Calculated properties

With PET-MAD-S 1.6 (machine-learned potential), we obtain for GaAl2PAs2 (I-4m2) a Voigt–Reuss–Hill shear modulus of 42.02 GPa, a Young's modulus (Voigt–Reuss–Hill average) of 104.9 GPa, a stiffness matrix element C11 of 133.4 GPa, a stiffness matrix element C12 of 24.41 GPa, a stiffness matrix element C13 of 50.79 GPa and a stiffness matrix element C33 of 106.7 GPa.

Calculations on HfSiC2 (P3m1) with SevenNet-0 (machine-learned potential) yield a Voigt–Reuss–Hill shear modulus of 61.10 GPa, a Young's modulus (Voigt–Reuss–Hill average) of 166.5 GPa, a stiffness matrix element C11 of 305.3 GPa, a stiffness matrix element C12 of 135.8 GPa, a stiffness matrix element C13 of 146.2 GPa and a stiffness matrix element C33 of 358.3 GPa.

Calculations on CrSi2 (I4/mmm) with DFT (r2SCAN) yield a Voigt–Reuss–Hill shear modulus of 191.1 GPa, a Young's modulus (Voigt–Reuss–Hill average) of 443.4 GPa, a ΔE relative to P6422 of -20.06 meV atom⁻¹, a Poisson's ratio from the Hill-averaged bulk and shear moduli of 0.160, a polycrystalline longitudinal elastic wave velocity vl of 9.570 km/s and a transverse wave speed cT in a polycrystalline solid of 6.089 km/s. In experiments on CrSi2 (P6222), the shear modulus is 147 GPa, the Young's modulus is 347 GPa and the Poisson's ratio is 0.18.

With DFT (PBEsol), we obtain for Ba3NP (Pm-3m) (on the lattice of Sr3NP) a Voigt–Reuss–Hill shear modulus of 29.42 GPa, a Young's modulus (Voigt–Reuss–Hill average) of 79.56 GPa, a stiffness matrix element C11 of 145.7 GPa, a stiffness matrix element C12 of 61.83 GPa, a stiffness matrix element C44 of 23.13 GPa and a Poisson's ratio from the Hill-averaged bulk and shear moduli of 0.352.

With DFT (PBE), we obtain for tetragonal zirconium oxide a Voigt–Reuss–Hill shear modulus of 50.73 GPa, a Young's modulus (Voigt–Reuss–Hill average) of 138.1 GPa, a stiffness matrix element C11 of 337.6 GPa, a stiffness matrix element C12 of 210.2 GPa and a stiffness matrix element C13 of 52.88 GPa. In experiments on it, the Young's modulus is 205 GPa (298 K, partially stabilised with 3 mol% Y2O3). In experiments on ZrO2 (monoclinic, P21/c), the shear modulus is 96.5 GPa.

With SevenNet-0 (machine-learned potential), we obtain for Sr2MnO3 (Immm) a Voigt–Reuss–Hill shear modulus of 42.58 GPa, a Young's modulus (Voigt–Reuss–Hill average) of 107.6 GPa, a Poisson's ratio from the Hill-averaged bulk and shear moduli of 0.264, a polycrystalline longitudinal elastic wave velocity vl of 5.203 km/s, a transverse wave speed cT in a polycrystalline solid of 2.946 km/s and a Debye temperature from elastic constants of 389.6 K.

With PBE+D3(BJ), we obtain for Sc2Se2Te (R3m) a Voigt–Reuss–Hill shear modulus of 24.79 GPa, a Young's modulus (Voigt–Reuss–Hill average) of 61.04 GPa, a stiffness matrix element C11 of 95.20 GPa, a stiffness matrix element C12 of 22.23 GPa and a stiffness matrix element C13 of 15.41 GPa.

With PW91, we obtain for gamma-cuprous chloride a Voigt–Reuss–Hill shear modulus of 10.52 GPa, a Young's modulus (Voigt–Reuss–Hill average) of 29.50 GPa, a stiffness matrix element C11 of 57.98 GPa, a stiffness matrix element C12 of 46.13 GPa and a stiffness matrix element C44 of 15.44 GPa. In experiments on CuCl (F-43m), the shear modulus is 8.78 GPa (zincblende, Hill average from single-crystal stiffnesses, ultrasonic pulse), the Young's modulus is 24.8 GPa, the C11 is 45.4 GPa (cubic, single crystal, 298 K), the C12 is 36.3 GPa (single crystal, 300 K) and the C44 is 13.6 GPa (nantokite).

Calculations on CoPt2Ni (Pmm2) with EAM (force field) yield a Voigt–Reuss–Hill shear modulus of 55.84 GPa, a Young's modulus (Voigt–Reuss–Hill average) of 154.4 GPa, a Poisson's ratio from the Hill-averaged bulk and shear moduli of 0.382, a polycrystalline longitudinal elastic wave velocity vl of 4.220 km/s, a transverse wave speed cT in a polycrystalline solid of 1.842 km/s and a Debye temperature from elastic constants of 264.7 K.

Calculations on zinc(II) selenide (ZnSe) (I-4m2) (on the lattice of MnSe) with DFT (PBE) yield a Voigt–Reuss–Hill shear modulus of 26.78 GPa, a Young's modulus (Voigt–Reuss–Hill average) of 67.71 GPa, a stiffness matrix element C11 of 88.56 GPa, a stiffness matrix element C12 of 18.92 GPa, a stiffness matrix element C13 of 36.80 GPa and a stiffness matrix element C33 of 68.04 GPa. Experiment gives unstrained ZnSe (F-43m) a shear modulus of 29.1 GPa and a Young's modulus of 70 GPa.

Calculations on ordered KTa0.5Nb0.5O3 (Fm-3m) with DFT (PBE) yield a Voigt–Reuss–Hill shear modulus of 119.6 GPa, a Young's modulus (Voigt–Reuss–Hill average) of 294.1 GPa, a stiffness matrix element C11 of 394.9 GPa, a stiffness matrix element C12 of 74.17 GPa and a stiffness matrix element C44 of 98.13 GPa.

With PET-OMat-S (machine-learned potential), we obtain for HfNbN2 (P-6m2) a Voigt–Reuss–Hill shear modulus of 180.4 GPa, a Young's modulus (Voigt–Reuss–Hill average) of 444.6 GPa, a stiffness matrix element C11 of 506.4 GPa, a stiffness matrix element C12 of 146.1 GPa, a stiffness matrix element C13 of 134.2 GPa and a stiffness matrix element C33 of 662.6 GPa.